At the DFT-PBEsol level, a (010) slab of cadmium stannate (approximately 10 Å thick, with Zn on the outermost Cd sites) shows a calculated minimum direct band gap of 1.054 eV. According to DFT-HSE06, KNO3 phase IV (space group Pnma) has a calculated minimum direct band gap of 4.907 eV. Experimentally, bulk AlAs (zincblende, F-43m) has a smallest direct gap of 3.14 eV (300 K, transmission). According to HSE06@PBE, a (110)-oriented aluminum arsenide surface (10.0 Å thick layer) has a calculated minimum direct band gap of 1.950 eV. In experiments on AlN (F-43m), the smallest direct gap is 5.93 eV (film, spectroscopic ellipsometry). At the HSE06@PBE level, the (110) surface of AlN (space group F-43m) (9.3 Å film) shows a calculated minimum direct band gap of 4.202 eV.